According to DFT (r2SCAN), Nb<sub>2</sub>Ni<sub>3</sub>Se<sub>8</sub> (space group #55) has a V/N of 21.6 Å³/atom. According to DFT (r2SCAN), Co<sub>2</sub>Al<sub>3</sub> (space group #164) has a V/N of 13.4 Å³/atom. At the DFT (r2SCAN) level, HfTa<sub>2</sub>P (space group #63) shows a V/N of 17.2 Å³/atom. At the DFT (r2SCAN) level, Ba<sub>3</sub>Ir<sub>2</sub>O<sub>9</sub> (space group #167) shows a V/N of 14.6 Å³/atom. According to PBE0, CsCl-type quicklime has a V/N of 12.3 Å³/atom. In the lab, CaO (Fm-3m) shows a volume of 13.95 Å³/atom (298 K, diffraction). According to DFT (LDA), GaSn<sub>2</sub>Bi (space group #122) has a V/N of 32.4 Å³/atom. According to DFT (r2SCAN), Cu<sub>2</sub>SiSe<sub>3</sub> (space group #9) has a V/N of 20.7 Å³/atom. At the DFT (r2SCAN) level, Fe<sub>4</sub>CoAl<sub>2</sub> (space group #139) shows a V/N of 11.9 Å³/atom. According to DFT (r2SCAN), rhombohedral dysprosium oxyfluoride has a V/N of 13.0 Å³/atom. At the r2SCANh level, cubic double perovskite strontium aluminum tantalate shows a V/N of 11.7 Å³/atom. According to DFT (r2SCAN), Ba<sub>5</sub>In<sub>2</sub>Sb<sub>6</sub> (space group #55) has a V/N of 38.8 Å³/atom. At the DFT (r2SCAN) level, LaRhPdGe<sub>2</sub> (space group #129) shows a V/N of 19.0 Å³/atom. At the r2SCAN+U level, 2H-cuprous aluminate (space group #194) shows a V/N of 9.9 Å³/atom. Experiment gives CuAlO2 (P63/mmc) a volume of 9.99 Å³/atom (diffraction). At the DFT (r2SCAN) level, Tl<sub>3</sub>AsO<sub>4</sub> (thallium(I) arsenate) (space group #173) shows a V/N of 21.5 Å³/atom. At the r2SCAN+rVV10 level, Ba<sub>3</sub>ZnO<sub>4</sub> (space group #167) shows a V/N of 18.4 Å³/atom. At the DFT (r2SCAN) level, MgPd<sub>3</sub>Sn (space group #15) shows a V/N of 16.3 Å³/atom. At the r2SCAN+rVV10 level, La<sub>5</sub>IrIn<sub>2</sub> (space group #55) shows a V/N of 31.7 Å³/atom. At the hybrid DFT (HSE06) level, Ga2GeO5 (space group P-1) shows a V/N of 10.6 Å³/atom. According to DFT (r2SCAN), Sr<sub>3</sub>Al<sub>2</sub>O<sub>6</sub> (tristrontium aluminate) (space group #166) has a V/N of 15.4 Å³/atom. According to DFT (r2SCAN), YNiC (space group #131) has a V/N of 15.1 Å³/atom. According to r2SCAN+rVV10, CuAu<sub>2</sub>SbTe<sub>4</sub> (space group #121) has a V/N of 30.1 Å³/atom. At the hybrid DFT (HSE06) level, MgZn3Se4 (space group P-43m) shows a V/N of 23.9 Å³/atom. At the DFT (r2SCAN) level, Mg<sub>4</sub>Ag<sub>3</sub>Sn (space group #166) shows a V/N of 19.2 Å³/atom. At the hybrid DFT (HSE06) level, SrLaFeO<sub>4</sub> (space group #107) shows a V/N of 13.5 Å³/atom. According to DFT (r2SCAN), CaRhCu (space group Pnma) has a V/N of 18.1 Å³/atom. At the DFT (r2SCAN) level, YRhSi (space group Pnma) shows a V/N of 18.0 Å³/atom. According to r2SCAN+rVV10, NaGdBi (space group #139) has a V/N of 32.8 Å³/atom. According to r2SCAN+rVV10, Th5CoSb3 (space group P63/mcm) has a V/N of 27.6 Å³/atom. According to DFT (r2SCAN), LiCuO (space group #139) has a V/N of 11.2 Å³/atom. In the lab, it shows a volume of 11.50 Å³/atom (diffraction). At the DFT (r2SCAN) level, Sr<sub>2</sub>Mg<sub>3</sub>H<sub>10</sub> (space group #12) shows a V/N of 11.4 Å³/atom. At the r2SCAN+rVV10 level, ordered In<sub>0.2</sub>Ga<sub>0.8</sub>Sb (space group #44) shows a V/N of 29.6 Å³/atom. According to r2SCAN+rVV10, Rb<sub>2</sub>Bi<sub>4</sub>Se<sub>7</sub> (space group #11) has a V/N of 31.8 Å³/atom.